Crystal  Space group  Case  experiment  Method  Result
YSCl  Pmmn  -  -  r2SCAN+D4  density ρ 3.22 g/cm^3; energy above the convex hull of competing phases 8 meV per atom
LuOI  C2/m, #12  -  -  r²SCAN  ion-clamped dielectric constant 4.08
ZrNb  P4/mmm, #123  -  -  r²SCAN  volume per atom 20.6 Å³ per atom
Li2Sn5  P4/mbm, #127  compare: mixture  volume 23.56 Å³/atom (diffraction)  LDA  volume V calculated within the local density approximation (LDA) 22.23 Å³ per atom; E_f (LDA) -0.239 eV/atom
CaPb3Te4  Pm-3m, #221  -  -  PET-OMAD  thermal pressure coefficient at room temperature from a machine-learning potential 2.15 MPa/K
Ba2RhO4  I4/mmm, #139  -  -  r2SCAN, for the best-conducting or the mean polarisation  ħω_p of the lowest plasmon (most conductive polarisation or polarisation average) 1.15 eV
CdGeN2  I-42d, #122  -  -  a calculation of effective masses (r2SCAN on HSE06's structure, without spin-orbit coupling)  ⟨mh*⟩ 1.27 m0; electron density-of-states effective mass 0.15 m0; smallest principal value of the conduction-band effective mass tensor 0.14 m0; m*e along the heaviest axis 0.16 m0; CB to CB+1 separation ΔE at the CBM k-point 2.46 eV; hole density-of-states effective mass (r2SCAN) 2.60 m0
LaPdH3  Pm-3m, #221  -  -  linear response in PBEsol  λ 0.32
RbGaSiF6  F-43m, #216  -  -  r2SCAN+rVV10  enthalpy of formation -3.04 eV/atom
GeF3  R-3  -  -  r2SCAN+rVV10  theoretical minimum direct band gap 4.93 eV
ScHS  P-6m2, #187  -  -  r2SCAN+D4  magnetization M 0.00 μB per atom
TlSe  Pm-3m, #221  -  TlSe (tetragonal, I4/mcm): density 8.2 g/cm³  r²SCAN  density ρ 9.13 g/cm^3; energy above the convex hull of competing phases 248 meV per atom; cohesive energy 2.43 eV/atom; density of states at the Fermi level 0.96 per eV per atom
VReO6  Pm, #6  -  -  r²SCAN  theoretical minimum direct band gap 1.15 eV
OsBeGe  P4/nmm  -  -  r²SCAN  density ρ 11.97 g/cm^3; cohesive energy 5.23 eV/atom; density of states at the Fermi level 0.04 per eV per atom
CdO  P4_2/mnm, #136  -  CdO (Fm-3m): optical gap 2.3 eV (undoped)  HSE06  theoretical bandgap 1.10 eV
2H-MoSe2  -  -  MoSe2 (P63/mmc): hole mass 0.6 m_e (monolayer, 80 K, micro-ARPES)  r2SCAN+D4, averaged at 300 K  ⟨mh*⟩ 0.89 m0
CaHgOCl2  C2/m, #12  -  -  r2SCAN+rVV10  bulk modulus K 38 GPa
BaSrO2  R-3m  -  -  r²SCAN  electron effective mass m* 0.53 m0
ZnC5  P-3m1  -  -  r2SCAN+rVV10  theoretical bandgap 0.00 eV
CaCuN  P4/mmm, #123  -  -  r²SCAN  enthalpy of formation -0.57 eV/atom
Pd2GaSb  Pmn21  -  -  r²SCAN  density ρ 8.96 g/cm^3; energy above the convex hull of competing phases 220 meV per atom; cohesive energy 3.72 eV/atom; density of states at the Fermi level 0.41 per eV per atom
Ca3Ga5  Cmcm, #63  -  -  r²SCAN  root mean square Fermi velocity 5.43 10⁵ m/s; intermediate-to-minimum plasma frequency ratio 1.2
Pb2CoTaO6  Fm-3m, #225  -  -  r2SCAN+U  bulk modulus K 194 GPa
Pb2DyNbO6  R3, #146  -  -  r2SCAN, an upper bound  potential well depth ΔE of the polar state 13.9 meV per atom; polarization switching barrier 13.9 meV per atom
HfZr4C5  I4/m  -  -  r²SCAN  magnetization M 0.00 μB per atom
K2PdF4  C2/m, #12  -  -  rev-vdW-DF2  volume per atom 17.4 Å³ per atom
Li2TiGeO5  Pmn2_1, #31  -  -  r²SCAN  density ρ 3.68 g/cm^3; energy above the convex hull of competing phases 1 meV per atom; cohesive energy 5.41 eV/atom
Ba4H4ICl3  P4mm, #99  -  -  r2SCAN, of the electrons alone, at long wavelengths  n_max − n_min 0.025; index of refraction (n) 1.892
MgSnSeBr2  Cmcm, #63  -  -  r2SCAN+rVV10 with independent particles and HSE06's gap  IPA optical dielectric constant 5.35; Abbe value 12.8; polarization-dependent absorption edge shift 0.38 eV; theoretical maximum solar cell efficiency for a film 500 nm thick 2.7 %; abs. coeff. (589 nm) 0.00 per μm
Ac4Sb3Br  Pm-3m, #221  -  -  phonons alone in r2SCAN, at 300 K  electronic mean free path ℓ at room temperature calculated with r²SCAN 7.2 nm
Th2Tl  I4/mcm, #140  -  -  linear response in r2SCAN  electron-phonon coupling constant λ (r2SCAN) 0.45
CaPbF4  Fd-3m, #227  -  -  HSE06  volume per atom 15.6 Å³ per atom